First-principles data

BeRu3Pa (space group Pm-3m), no spin by r²SCAN -> formation energy per atom -0.36 eV atom⁻¹
HfO2: monoclinic HfO2 with 2 Ti and 2 H added, and 2 Hf removed, structure 10733d by r²SCAN -> energy change from the start -1.63 eV
SnGeS4 (space group C2/m) by r2SCAN+rVV10 -> density 3.83 g/cm3, energy relative to competing phases 49 meV atom⁻¹, cohesive energy per atom 3.72 eV atom⁻¹
Rb2O (space group P-3m1) by r2SCAN+rVV10 -> cell volume per atom 28.0 A^3/atom [experiment: Rb2O (Fm-3m): volume = 25.52 Å³/atom (diffraction)]
SnSi2O6 (space group C2), neutral O vacancy (V_O), O-rich by r²SCAN -> ΔEf 3.80 eV
PtIrSi (space group Pnma) by r²SCAN -> density 16.29 g/cm3, energy relative to competing phases 174 meV atom⁻¹, cohesive energy per atom 6.39 eV atom⁻¹, DOS at the Fermi level 0.44 per eV per atom
Bi2La (space group Pnnm), no spin by r²SCAN -> formation energy per atom -0.86 eV atom⁻¹
GeO5S (space group C2/c) by an optimally tuned hybrid (PBE-based) -> tuned percentage of short-range HF exchange 29.0 %, spread Ω of the Wannier function used in the optimal tuning 1.15 Å²
ThGeSe (space group I4/mmm) by r2SCAN+rVV10 -> calculated bandgap 0.00 eV
NiDy2BaO5 (space group Immm) by r²SCAN (remark: 4f moments left out) -> net spin moment 0.00 Bohr magnetons per atom
MoSe2, doped with 10^20 cm⁻³ Nb, grown at 1100 °C with anion share 0.9 by VASP (PBEsol with hybrid band edges) (remark: an upper limit) -> base-10 logarithm of the compensating charge per cubic centimeter 12
ThPd3Se4 (space group P4_2/mmc) by r2SCAN+rVV10 -> cell volume per atom 21.5 A^3/atom